Simulation summary

[r2SCAN shifted to the HSE06 gap] PuCrNaO6 (P21/c): onset of direct absorption at 1 per μm = 2.99 eV, calculated onset above band gap = 0.02 eV, onset of direct absorption at 10 per μm = 3.05 eV, direct absorption at 589 nm = 0.00 per μm, efficiency of an ideal solar cell 0.5 μm thick by direct absorption = 4.2 %
[r2SCAN+rVV10] C21H16O2S (P1): formation energy = -0.08 eV/atom
[r2SCAN+rVV10] CsPbBr3 (P4/mbm): electron density of states mass = 0.45 m_e, effective density of conduction states at 300 K = 7.7e+18 per cm³, distance to the next conduction band = 0.21 eV, hole mass = 0.25 m_e, hole density of states mass = 0.24 m_e, effective density of valence states at 300 K = 3e+18 per cm³ [expt.: CsPbBr3 (Pnma): hole mass 0.26 m_e (angle-resolved photoelectron spectroscopy)]
[DFT-r2SCAN] Sn5In2Ir5 (I4mm): electrons per atom (filled shells, Ir 5d) = 8.2, band centre from the Fermi level (filled shells, Ir 5d) = -2.89 eV, electrons per atom (filled shells, In 5s) = 1.1, band centre from the Fermi level (filled shells, In 5s) = -6.14 eV, electrons per atom (filled shells, In 5p) = 2.0, band centre from the Fermi level (filled shells, In 5p) = -3.88 eV